Calculated properties

Within r²SCAN, the (11-20) surface of InAl2BP4 [P3m1] (3.8 Å film) is found to have an electron affinity of 3.8 eV.

Within LDA, the (001) surface of pyrite-type OsS2 [Pa-3] (8.5 Å film) is found to have an electron affinity of 4.7 eV.

a (110)-oriented chalcopyrite CuAlSe2 surface [I-42d] (d_slab = 8.0 Å) was studied in r2SCAN0, where its electron affinity equals 3.4 eV.

A 2D form of ordered BiBr0.5I1.5Cl was studied in PBE+D3(BJ) (remark: doubtful), where its electron affinity equals 4.0 eV.

a (110)-oriented chalcopyrite AgGaSe2 surface (d_slab = 4.2 Å) was studied in GGA-PBEsol, where its electron affinity equals 3.8 eV.

Within HSE06@PBE, the (010) surface of Pb3SSeTe [Imm2] (9.5 Å film) is found to have an electron affinity of 3.6 eV.

Within r²SCAN, a 2D form of InSe [R3m] (layer count 2) is found to have an electron affinity of 4.4 eV. When InSe (layered, R3m) is measured, the electron affinity is 4.45 eV (few layers).

A 2D form of BiSb3Se3Te3 was studied in GGA-PBE (remark: doubtful), where its electron affinity equals 4.6 eV.

a (11-20)-oriented InGaZnO4 surface [R3m] (d_slab = 5.0 Å) was studied in GGA-PBEsol, where its electron affinity equals 4.7 eV.

Within r2SCAN+rVV10, a 2D form of poitevinite (H2CuSO5) (layer count 2) is found to have an electron affinity of 6.2 eV.

Within r²SCAN, the (100) surface of PdP2 [C2/c] (5.9 Å film) is found to have an electron affinity of 4.9 eV.

A 2D form of ordered In0.75Ga0.25Se [Cm] (layer count 2) was studied in HSE06@PBE (remark: doubtful), where its electron affinity equals 4.4 eV.